In experiments on unstrained K2Ga2As3 (P21/c), the volume is 25.95 Å³/atom (diffraction). monoclinic K2Ga2As3 (P2_1/c, no. 14) (+1.5% uniaxial strain along [100]) was studied in PET-OMAD-S (machine-learned potential), where its V/N equals 26.0 A^3/atom. C2H3N (P21/c) was studied in r²SCAN+D3(BJ)-ATM (remark: doubtful), where its direction-averaged hole mass mh (harmonic mean) equals 5.835 m₀. rhombohedral CaPdAlGe (R3m, no. 160) was studied in PET-MAD-S 1.6 (machine-learned potential), where its bulk modulus B0 equals 70 GPa. Within r2SCAN, orthorhombic Pb2Ga2O5 (Immm, no. 71) (on the lattice of Pb2Al2O5) is found to have a mean NN distance of 1.914 Å and a mean bond length between the Ga site and its 3 nearest neighbours of 1.760 Å. Cd3Hg3SSe5 (Cm) was studied in MACE-MPA-0 (machine-learned potential), where its ΔEf equals -0.42 eV per atom. Within HSE06, rhombohedral Li5HF4 (R-3m, no. 166) (+4.5% biaxial strain in the (0001) plane) is found to have a V/N of 8.7 A^3/atom. trigonal NaPdAu3C6N6 (P312, no. 149) (at 8 GPa) was studied in r2SCAN, where its calculated electronic band gap equals 0.00 eV. In experiments on AlGaO3 (alloy, R-3c), the band gap is 6.45 eV (film, XPS energy-loss onset). Within HSE06, monoclinic AlGaO3 (C2/c, no. 15) is found to have a calculated electronic band gap of 4.89 eV.